r2SCAN gives calcium tellurate in No. 13 a cell volume per atom of 13.2 Å³ per atom. Measurements on CaTeO4 (Pna21) find a volume of 16.87 Å³/atom (293 K, diffraction). PET-MAD (on structures that it relaxed, not DFT) gives the DyNi2Ge2 (001) surface in No. 139 an activation energy for dissociative chemisorption of N2(g) (ML potential energies and geometries) of 0.69 eV and an activation energy for N2* dissociation (ML potential energies and geometries) of 1.30 eV.